| compound | space group | system | theory | remark | result | experiment |
|---|---|---|---|---|---|---|
| D019 MoRh3 | P63/mmc | - | r2SCAN, from the Fermi surface | - | mean plasma frequency 4.80 eV | - |
| ZrMn6Sn6 | P6/mmm, hexagonal | - | r²SCAN | - | bulk modulus 69 GPa | - |
| Pt7AgSb2 | I4/mmm, tetragonal | - | r²SCAN | - | density 15.97 g/cm³; energy above competing phases 26 meV/atom; cohesive energy 4.97 eV/atom; states at Fermi level 0.47 per eV per atom | - |
| La3AlSi2 | Pnma | - | r2SCAN+rVV10 | - | volume 26.8 Å³ per atom | - |
| LaYO2(O2) | Cm, monoclinic | temperature: 300 | HSE06 | - | lattice thermal conductivity in its best direction at 300 K by the Boltzmann equation in HSE06 8.25 W/(m K); mean lattice thermal conductivity with one isotope of each element at 300 K by the Boltzmann equation in HSE06 7.38 W/(m K); share of the heat-carrying phonons' scattering that is by four-phonon collisions at 300 K by the Boltzmann equation in HSE06 5.4 %; free path beyond which half of the heat is carried at 300 K by the Boltzmann equation in HSE06 27.7 nm; lattice thermal conductivity along a at 300 K by the Boltzmann equation in HSE06 8.09 W/(m K); lattice thermal conductivity along b at 300 K by the Boltzmann equation in HSE06 7.88 W/(m K) | - |
| Li2Pd3Au7 | Fmmm, orthorhombic | (111) surface plane | r2SCAN+rVV10 | - | surface energy 1.39 J/m² | - |
| trigonal barium silicide | - | - | r²SCAN | - | phonon-limited resistivity at 300 K along the best direction in r2SCAN, with any correction for spin-orbit coupling 27.65 μΩ cm | - |
| MoO(PO4) | Cc, monoclinic | - | r2SCAN+U | without scattering by spins | lattice thermal conductivity along a at 300 K by the Boltzmann equation in r2SCAN+U 6.99 W/(m K); lattice thermal conductivity along b at 300 K by the Boltzmann equation in r2SCAN+U 3.30 W/(m K); lattice thermal conductivity along c at 300 K by the Boltzmann equation in r2SCAN+U 6.11 W/(m K); lattice thermal conductivity in its best direction at 300 K by the Boltzmann equation in r2SCAN+U 7.27 W/(m K); mean lattice thermal conductivity with one isotope of each element at 300 K by the Boltzmann equation in r2SCAN+U 5.15 W/(m K) | - |
| K4IrO4 | C2/m, monoclinic | - | r²SCAN | - | free path beyond which half of the heat is carried at 300 K by the Boltzmann equation in r2SCAN 9.0 nm; share of the heat-carrying phonons' scattering that is by four-phonon collisions at 300 K by the Boltzmann equation in r2SCAN 15.5 % | - |
| Hg2CdS3 | Cc, monoclinic | - | r²SCAN | - | bulk modulus 59 GPa | - |
| Li2Ni5Si | Pbam | - | r²SCAN | - | bulk modulus 155 GPa | - |
| zircon-type scandium orthovanadate | - | - | r²SCAN | - | highest vibration at Γ, without the longitudinal shift 938 cm⁻¹; strongest Raman line between 120 and 400 cm⁻¹ 350 cm⁻¹; scattering efficiency of the strongest Raman line between 120 and 400 cm⁻¹ 485.5 10⁻⁹ per cm and steradian; share of the strongest Raman line between 120 and 400 cm⁻¹ in the spectrum's area 24 %; scattering efficiency of all the Raman lines between 120 and 400 cm⁻¹, longitudinal ones aside 1044.8 10⁻⁹ per cm and steradian | highest zone-centre phonon 914.2 cm⁻¹ (powder, Raman) |
| SrCaSn | Pnma, orthorhombic | - | r²SCAN | - | bulk modulus 32 GPa | - |
| MnCo7 | Fm-3m, cubic | - | r²SCAN | - | volume 11.2 Å³ per atom | - |
| Ba3ZnGa | Cmcm, orthorhombic | - | linear response in r2SCAN | - | electron-phonon coupling λ 0.36 | - |
| Hg2GeO4 | Pnma | gap: HSE06, wavelength: 589, thickness: 500 | r2SCAN with independent particles and HSE06's gap, where absorption reaches 1 per μm | - | photon energy at which absorption reaches 1 per μm 1.88 eV | - |